When antifluorite sodium oxide is calculated with GW (G0W0@PBE), the calculated band gap is 3.7 eV.
We ran DFT (PBE) on ScGaN2 (P3m1) (on the lattice of ScInN2) and found that its calculated band gap is 1.4 eV.
We ran DFT (PBE) on the titanium tantalum carbide TiTaC2 (P4/mmm) (lattice fixed to that of ZrTaC2) and found that its calculated band gap is 0.0 eV.
We ran PBE0@PBE on MgGeO2 (R-3m) and found that its calculated band gap is 2.5 eV.
When ordered Cd0.5Hg0.5S (Cm) is calculated with HSE06@PBE, the calculated band gap is 1.2 eV.
We ran HSE06@PBE on In2AlAs3 (Imm2) and found that its calculated band gap is 1.0 eV.
When ScLiS2 (P3m1) is calculated with PBE0, the calculated band gap is 3.7 eV.
When CaCP2 (R-3m) is calculated with AM05, the calculated band gap is 0.7 eV.
As measured, BN (F-43m) has a band gap of 6.2 eV (zincblende, 298 K). When cubic boron nitride is calculated with GW (G0W0@PBE), the calculated band gap is 6.0 eV.
When the yttrium gallium nitride YGaN2 (P3m1) (biaxially strained by -2% in the (0001) plane) is calculated with HSE06@PBE, the calculated band gap is 2.1 eV.
We ran AM05 on TiTaCN (P3m1) (on the lattice of ZrTaCN) and found that its calculated band gap is 0.0 eV.
Experiment gives unstrained InP (sphalerite, F-43m) a band gap of 1.35 eV (at Γ). When zinc-blende indium phosphide (F-43m) (-1.5% [111] uniaxial strain, lateral dimensions fixed) is calculated with HSE06 hybrid DFT, the calculated band gap is 1.3 eV.
When AlBN2 (P-4m2) (biaxially strained by +3% in the (001) plane) is calculated with HSE06@PBE, the calculated band gap is 4.2 eV.
Experimentally, LiZnPS4 (I-4) at ambient pressure has an optical gap of 3.38 eV (at an unstated temperature). We ran HSE06 hybrid DFT on LiZnPS4 (I-4) (at 3 GPa) and found that its calculated band gap is 3.6 eV.
When GaAl2Sb2As (I-4m2) is calculated with RPBE, the calculated band gap is 0.5 eV.
As measured, NaF (Fm-3m) at ambient pressure has a band gap of 11.5 eV (approximate). When rock-salt sodium fluoride (Fm-3m) (under an applied pressure of 3 GPa) is calculated with B3LYP, the calculated band gap is 9.0 eV.